Simulation summary

Cr2Te2BrI in Pmm2, alternating spin-up and spin-down (110) planes
functional: MS0
net magnetic moment μ: 0.0 μ_B/atom

Pt3PdNi4 in Pmm2
functional: optPBE-vdW
net magnetic moment μ: 0.5 μ_B/atom

K3SbO4 in Imm2
functional: PBEsol
electron effective mass: 0.50 m_0

InAl5P2As4 in P3m1, biaxial ε∥ = -1.5%, (0001) plane
functional: PBEsol
electron effective mass: 0.33 m_0

Ga7NP3As3 in R3m, at 4.5 gigapascals
functional: r²SCAN
volume change: -4.639 %

FeIr4In3 in P4/mmm, biaxial ε∥ = +2.4%, (001) plane
functional: GAM
remark: doubtful: it relaxed to a cell whose proportions differ from the given one's by over 8%
net magnetic moment μ: 0.6 μ_B/atom

BaPbZr2O6 in Amm2
functional: LDA
calculated smallest direct gap: 3.722 eV

ZrSe3 (zirconium triselenide) in P2_1/m, shear strain of +1.5% between the [010] and [100] directions
functional: rev-vdW-DF2
strain energy per atom: 0.398 meV per atom
shearing stress (τ): 0.352 GPa

GdNi5 in P6/mmm
functional: PBEsol
V/N: 13 Å^3/atom
experiment: volume = 13.76 Å³/atom (diffraction)

NbO (niobium monoxide) in Pm-3m, ε_[111] = +0.75%, uniaxial
functional: rMGGAC
calculated band gap: 0.0 eV
experiment: unstrained NbO (NaCl type, Pm-3m): band gap = 0 eV (a metal, no gap)

CdSnZn2Te4 in C2
functional: PBEsol
V/N: 33 Å^3/atom

Y2PbSi in Amm2
functional: optB86b-vdW
average DOS within approximately ±0.2 eV of the Fermi level: 0.533 states/eV per atom
average Fermi velocity: 4.464 10⁵ m/s

Ti3CoPd2Ge3 in Amm2, biaxial ε∥ = +1%, (001) plane
functional: r²SCAN
a-axis length: 3.766 Å
cell length b: 11.48 Å
unit-cell edge length c: 6.259 Å
ρ_calc: 7.774 g/cm3
mean nearest-neighbour distance: 2.481 Å
shortest Ti–X distance (X in the first shell): 2.653 Å

CoNi2Rh3Al6 in Pm
functional: r²SCAN+rVV10
net magnetic moment μ: 0.1 μ_B/atom

Zr2Sn3S6Se4 in P3m1
functional: LDA
calculated smallest direct gap: 1.048 eV

Co7Ag in Fmm2, biaxial ε∥ = +3%, (001) plane
functional: r²SCAN
average DOS within approximately ±0.2 eV of the Fermi level: 0.743 states/eV per atom
spin polarization near the Fermi level: -65.59 %
maximum site-projected spin moment: 1.906 Bohr magnetons